At the DFT-HSE06 level, Rh3MnAs4 [Pm, No. 6] shows a net spin moment of 0.5 μB/atom.
According to DFT-r2SCAN, BaO4 [C2/c] has an E_form of -1.1 eV/atom.
At the HISS level, AgHF2 [P63/mmc, No. 194] (+0.8% biaxial strain in the (0001) plane) shows a CBM effective mass of 0.61 m_e.
At the PET-MAD-S 1.6 (machine-learned potential) level, RbBaHgBi [F-43m, No. 216] shows a polycrystalline shear modulus in the Voigt-Reuss-Hill approximation of 13.17 GPa, a Young's modulus (Voigt–Reuss–Hill average) of 32.90 GPa, an elastic constant C11 of 35.99 GPa, an elastic constant C12 of 14.82 GPa, an elastic constant C44 of 15.23 GPa and a Voigt-Reuss-Hill Poisson ratio ν_VRH of 0.249.
According to PET-OMat-S (machine-learned potential), SnSe [I4/m, No. 87] (+0.8% biaxial strain in the (001) plane) has a volume of 36 Å³/atom. As measured, unstrained SnSe (Fm-3m) has a volume of 27.27 Å³/atom (diffraction).
At the LAK level, Ru2MoNiAl4 [P4mm, No. 99] (remark: doubtful: it includes the strain energy of another functional's geometry) shows an E_form of -0.6 eV/atom.
At the DFT-r2SCAN level, Sc3Y2Ga2N7 [R3m] shows a CBM effective mass of 0.40 m_e.
According to DFT-HSE06, Cs2CaMn2Te4 [C2/m, No. 12] (+2.4% biaxial strain in the (010) plane, other dimensions held) has a calculated smallest valence-to-conduction band gap at the same k-point of 2.807 eV and a maximum site-projected spin moment of 4.449 Bohr magnetons.